beta-InSe (P63/mmc) was studied in r2SCAN+D3(BJ) (remark: without LO-TO splitting), where its highest zone-center phonon frequency equals 229 cm⁻¹. In experiments on it, the highest zone-centre phonon is 227 cm⁻¹ (micro-Raman at room temperature).